First-principles data

formula; space group; case; method; calculated band gap Eg [eV]; experimental value
TiAs; P213; (001) surface, 7.5 Å film; DFT-HSE06; 0.0; bulk TiAs (P63/mmc): band gap 0 eV (metallic, no gap)
CdSnZnO3; P21/m, #11; (010) face, slab thickness = 6.6 Å; HISS; 2.3; -
Rh4Co; R-3m, #166; (10-11) face, slab thickness = 4.6 Å; PBEsol+DMFT; 0.0; -
MgMn2F6; R-3, #148; (0001) face, slab thickness = 10.1 Å; DFT-HSE06; 5.2; -
TiNi8; I4/mmm, #139; -; PBEsol+SOC; 0.0; -
LaNiCuAl2; P4/nmm; (100) surface, 4.2 Å film; DFT-PBEsol; 0.0; -
wolframite-type MgMoO4; P2/c; (001) surface, 7.3 Å film; HISS; 4.8; MgMoO4 (C2/m): optical gap 4.97 eV (the energy at which the edge's Urbach tails converge, from 100 to 500 K, by optical absorption, on a single crystal)
SrBiVO5; P-1, #2; -; AM05; 2.9; -